Within LDA, Ga₆P₂As₃Sb (Cm) (remark: doubtful: it includes the strain energy of another functional's geometry) is found to have a formation energy of -0.28 eV/atom.

the Bi₂Si₂O₇ (110) surface (C2/m) (5.6 Å film) was studied in SG4, where its VBM depth below vacuum equals 6.08 eV.

Cd substituting for Zr in orthorhombic CaZrO3 (Pnma) (1 in 8) was studied in r²SCAN, where its substitution energy E_sub equals 11.11 eV.

BaCaCoWO₆ (F4̄3m) was studied in r²SCAN (remark: doubtful: the cell and its end members may not have kept one structure), where its mixing energy relative to Ba₂CoWO₆ and Ca₂CoWO₆ in the Fm3̄m structure equals 18.50 meV atom⁻¹.

Within GGA-PBEsol, a neutral O vacancy (3-fold site) in RbO8 (C2/m) (36-atom cell) (remark: doubtful: the average over energy may be far from the value at the Fermi level itself, and can even change the other way) is found to have a DOS within ~0.4 eV of E_F of 0.418 states/eV per atom.

Within GGA-PBEsol, a Re_Cu center in Cu₂ZnSnS₄ (CZTS) (I4̄2m) (1 in 8) (remark: doubtful: the moment doesn't fit the electron count, so bands are partly filled on this k-mesh) is found to have a calculated energy gap between occupied and unoccupied states of 0.000 eV.

A (100) film of NbNiAs (about 9 Å thick, with Sb for the outermost As) was studied in HSE, where its electron work function equals 4.83 eV.

Within BEEF-vdW, a Pt_Rh center (next to 10 Co and 2 Rh) in Rh₃Co₇ (Cm) (1 in 9) is found to have a DOS within ~0.4 eV of E_F of 1.085 states/eV per atom, a near-E_F spin polarization of -37.10 %, a net spin magnetic moment per cell of 42.28 μB and a highest spin magnetic moment among all atomic sites of 1.834 μB.

Within r²SCAN, a neutral V_Cu center (site 3 of 3) in Sr₂Cu₄AsSb₃ (P4̄m2) (30-atom cell) is found to have a DOS within ~0.4 eV of E_F of 0.331 states/eV per atom.

Within r²SCAN, the SrYSe₂F (101) surface (P4/nmm) (7.8 Å film) is found to have an electron affinity of 2.53 eV.

Within r²SCAN, the BaIrGeO₆ (112̄0) surface (P312) (7.7 Å film) (remark: not the ground state) is found to have a VBM depth below vacuum of 6.26 eV.

Ti2RhN (R-3m) was studied in BEEF-vdW (remark: doubtful: it includes the strain energy of another functional's geometry), where its formation energy equals -1.13 eV/atom.

Within HSE, a Si_Ga center (5-fold site) in La₂ZnGa₃Al₄ (P4̄m2) (1 in 12) is found to have a DOS within ~0.4 eV of E_F of 0.352 states/eV per atom.

A neutral V_P center (site 3 of 4) in Ga₃Al₅P₄As₄ (R3m) (48-atom cell, from the pure elements) was studied in LDA (remark: doubtful: it includes the strain energy of another functional's geometry), where its E_form equals 3.65 eV.

A neutral Se_Te center in HfTiSe₂Te₂ (P3̄m1) (54-atom cell, from the pure elements) was studied in r²SCAN+D3(BJ), where its E_form equals -0.90 eV.

Within BLYP, the (11-20) surface of Ru2BiO6 (P-31m) (7.8 Å film) (remark: doubtful: it includes the strain energy of another functional's geometry) is found to have a surface energy σ of 0.94 J m⁻².

HfTa4VC4 (P2/m) was studied in r²SCAN, where its lattice parameter a equals 5.421 Å, its unit cell dimension b equals 3.133 Å and its c-axis lattice parameter equals 7.633 Å.

Within r²SCAN, a neutral Pbᵢ center in IrCoPbO₆ (P312) (27-atom cell) is found to have a max. displacement of host atoms of 2.803 Å.

Within PBEsol0, a neutral V_Zn center (site 1 of 2) in MgZn₃O₄ (Cmcm) (32-atom cell) is found to have a calculated largest spacing between adjacent energy levels near the Fermi level of 2.354 eV, a calculated energy gap between occupied and unoccupied states of 0.874 eV, a net spin magnetic moment per cell of 2 μB and a highest spin magnetic moment among all atomic sites of 0.586 μB. In the lab, MgZn3O4 (alloy, P63mc) shows a band gap of 3.83 eV (film, optical absorption).

CsAsH2 (Cm) was studied in WC, where its effective mass of electrons equals 0.41 m₀.

Within r²SCAN, the LaNiBN (100) surface (P4/nmm) (5.6 Å film) is found to have a surface energy σ of 1.69 J m⁻².

A sheet of WMoSSe3 (Pmc21) (1 layer) was studied in LDA (remark: doubtful), where its electron affinity equals 4.11 eV.

Within HSE, a P_S center (next to 4 Zn) in Mg₂Zn₃S₄Se (I4̄m2) (1 in 12) is found to have a substitution energy E_sub of 2.83 eV.

A neutral S_Te center (site 5 of 7) in W₄STe₇ (Pm) (24-atom cell) was studied in GW (G₀W₀@r²SCAN), where its calculated largest spacing between adjacent energy levels near the Fermi level equals 1.024 eV and its calculated energy gap between occupied and unoccupied states equals 1.024 eV.